{"formula": "rock-salt ytterbium(II) telluride", "experimental value": "a = 6.357 Å", "xc": "AM05", "lattice parameter along the a axis [Å]": 6.172}
{"formula": "AuHf2", "sg": "I4/mmm", "experimental value": "a = 3.231, c = 11.606 Å (C11b)", "xc": "r2SCAN0", "lattice parameter along the a axis [Å]": 3.228, "unit cell dimension c [Å]": 11.704}
{"formula": "NaBa2Cu3S5", "sg": "C2/m", "xc": "DFT (r2SCAN)", "lattice parameter along the a axis [Å]": 16.525, "b-axis lattice constant [Å]": 5.517, "unit cell dimension c [Å]": 10.392}
{"formula": "L12 Pd3Y", "sg": "Pm-3m", "experimental value": "a = 4.073 Å (diffraction)", "xc": "optB86b-vdW", "lattice parameter along the a axis [Å]": 4.089}
{"formula": "Pb5Ge3O11", "sg": "P3", "experimental value": "a = 10.229, c = 10.663 Å (298 K, diffraction)", "xc": "r2SCAN+D4", "lattice parameter along the a axis [Å]": 10.226, "unit cell dimension c [Å]": 10.709}
{"formula": "In2O16Rb2Te6", "sg": "P-1", "xc": "LAK", "lattice parameter along the a axis [Å]": 5.842, "b-axis lattice constant [Å]": 7.667, "unit cell dimension c [Å]": 11.320, "α [deg]": 79.95, "β [deg]": 89.36, "interaxial angle gamma [deg]": 70.74}
{"formula": "ICl (iodine(I) chloride)", "sg": "P21/c", "xc": "vdW-DF2", "lattice parameter along the a axis [Å]": 12.117, "b-axis lattice constant [Å]": 4.565, "unit cell dimension c [Å]": 12.299, "β [deg]": 117.12}
{"formula": "K2CuNbS4", "sg": "Fddd", "experimental value": "a = 5.585, b = 13.132, c = 23.126 Å (diffraction, on the paper's own axes)", "xc": "vdW-DF-cx", "lattice parameter along the a axis [Å]": 5.518, "b-axis lattice constant [Å]": 12.944, "unit cell dimension c [Å]": 22.873}
{"formula": "Li2In2SiS6", "sg": "Cc", "experimental value": "a = 12.074, b = 7.022, c = 12.08 Å (single crystal, 296 K, single-crystal diffraction, on the paper's own axes)", "xc": "r2SCAN0", "lattice parameter along the a axis [Å]": 12.127, "b-axis lattice constant [Å]": 7.061, "unit cell dimension c [Å]": 12.107, "β [deg]": 110.02}
{"formula": "half-Heusler titanium nickel stannide", "experimental value": "a = 5.941 Å (diffraction)", "xc": "DFT (r2SCAN)", "lattice parameter along the a axis [Å]": 5.905}
{"formula": "AgRb2S4V", "sg": "Fddd", "experimental value": "a = 5.82, b = 13.359, c = 23.184 Å (diffraction, on the paper's own axes)", "xc": "hybrid DFT (HSE06)", "lattice parameter along the a axis [Å]": 5.859, "b-axis lattice constant [Å]": 13.643, "unit cell dimension c [Å]": 23.529}
{"formula": "MnP-type rhodium monogermanide", "experimental value": "a = 5.704, b = 3.215, c = 6.504 Å (orthorhombic MnP-type, Pnma setting, single crystal X-ray diffraction, on the paper's own axes)", "xc": "revTPSS", "lattice parameter along the a axis [Å]": 5.700, "b-axis lattice constant [Å]": 3.166, "unit cell dimension c [Å]": 6.519}
{"formula": "AlB2-type titanium diboride", "experimental value": "a = 3, c = 3.2 Å (hexagonal)", "xc": "r2SCAN+rVV10", "lattice parameter along the a axis [Å]": 3.023, "unit cell dimension c [Å]": 3.215}
{"formula": "CsCl-type CuY", "experimental value": "a = 3.477 Å (300 K)", "xc": "revPBE", "lattice parameter along the a axis [Å]": 3.511}
{"formula": "IrSn2", "sg": "Fm-3m", "experimental value": "a = 6.34 Å (cF12)", "xc": "DFT (LDA)", "lattice parameter along the a axis [Å]": 6.303}
{"formula": "CsNO3", "sg": "P31", "experimental value": "a = 10.95, c = 7.716 Å (II (trigonal), 298 K)", "xc": "HSE06+D3", "lattice parameter along the a axis [Å]": 10.851, "unit cell dimension c [Å]": 7.684}
{"formula": "BrFeO5Te2", "sg": "P21/c", "xc": "revPBE", "remark": "it relaxed far from the starting structure", "lattice parameter along the a axis [Å]": 17.388, "b-axis lattice constant [Å]": 6.756, "unit cell dimension c [Å]": 15.138, "β [deg]": 102.95}
{"formula": "PrPt2", "sg": "Fd-3m", "experimental value": "a = 7.711 Å (MgCu2 type)", "xc": "PBE+D3", "lattice parameter along the a axis [Å]": 7.750}
{"formula": "γ′-Ni3Al", "sg": "Pm-3m", "experimental value": "a = 3.57 Å (L1_2 (γ'), 298 K, stoichiometric)", "xc": "vdW-DF-cx", "lattice parameter along the a axis [Å]": 3.529}
{"formula": "Cl2NbS2", "sg": "C2/m", "experimental value": "a = 6.278, b = 11.091, c = 6.693 Å (crystal structure determination, on the paper's own axes)", "xc": "r2SCAN+D3", "lattice parameter along the a axis [Å]": 6.256, "b-axis lattice constant [Å]": 11.104, "unit cell dimension c [Å]": 6.665, "β [deg]": 110.94}
{"formula": "WCl4 (tungsten(IV) chloride)", "sg": "C2/m", "experimental value": "a = 11.782, b = 6.475, c = 8.062 Å (single crystal, single-crystal X-ray diffraction, on the paper's own axes)", "xc": "DFT-PBEsol", "lattice parameter along the a axis [Å]": 12.242, "b-axis lattice constant [Å]": 6.403, "unit cell dimension c [Å]": 8.386, "β [deg]": 130.93}
{"formula": "Heusler Ru2SnTi", "xc": "rev-vdW-DF2", "lattice parameter along the a axis [Å]": 6.259}
{"formula": "full-Heusler Co2GeMn", "experimental value": "a = 5.748 Å (300 K, synchrotron anomalous X-ray powder diffraction)", "xc": "AM05", "lattice parameter along the a axis [Å]": 5.645}
{"formula": "lorándite AsS2Tl", "xc": "OFR2", "lattice parameter along the a axis [Å]": 6.086, "b-axis lattice constant [Å]": 11.341, "unit cell dimension c [Å]": 12.290, "β [deg]": 104.69}